Simulation summary

At the PET-OMat-S (machine-learned potential) level, In3Ga4AlSb8 (space group Pm) shows a bulk modulus K of 41 GPa.
According to SevenNet-0+D3(BJ) (machine-learned potential), ferroelectric LN has a bulk modulus K of 104 GPa. In the lab, LiNbO3 (R3c) shows a bulk modulus of 112 GPa.
At the DFT-PBEsol level, rock-salt titanium monocarbide shows a bulk modulus K of 271 GPa. Measurements on TiC (Fm-3m) find a bulk modulus of 240 GPa.
At the DFT-PBE level, Al2NP (space group P3m1) (on the lattice of Ga2NP) shows a bulk modulus K of 88 GPa.
At the SevenNet-0 (machine-learned potential) level, lead(II) sulfate (space group Pmn21) shows a bulk modulus K of 38 GPa. Measurements on PbSO4 (Pnma) find a bulk modulus of 59 GPa (synchrotron X-ray diffraction in a diamond anvil cell).
At the CHGNet 0.3.0 (machine-learned potential) level, cubic rubidium sulphide shows a bulk modulus K of 14 GPa.
At the DFT-PBE level, SnLiSc (space group F-43m) shows a bulk modulus K of 53 GPa.
According to PET-MAD-S 1.6 (machine-learned potential), MoTa (space group Pm-3m) (on the lattice of WMo) has a bulk modulus K of 214 GPa.